Computed values

compound & symmetry & system & lab value & functional & volume [Å³/atom] \\
\hline
As1 Li1 Sr1 & P6₃/mmc & - & As1 Li1 Sr1 (Pnma): volume = 23.13 Å³/atom (295 K, diffraction) & LDA & 22.1 \\
RuAl2 & Fddd & -1% biaxial strain in the (001) plane & - & rSCAN & 13.5 \\
Zr2Nb & I4/mmm & - & - & PBEsol & 20.4 \\
Ag1 Nb3 O8 & C2/c & - & Ag1 Nb3 O8 (Ibam): volume = 11.16 Å³/atom (diffraction) & r2SCAN & 12.6 \\
La1 Se1 Si1 Y1 & R3m & - & - & LDA & 25.4 \\
Mo1 Pt2 & Immm & uniaxial [010] strain of -3% & unstrained Mo1 Pt2 (Immm): volume = 14.77 Å³/atom (diffraction) & r2SCAN & 15.0 \\
Al1 Sc2 Zn3 & Cm & - & - & PET-OMAD-S (machine-learned potential) & 17.1 \\
fluorite-type cobalt disilicide & - & - & volume = 12.87 Å³/atom (diffraction) & LDA & 12.3 \\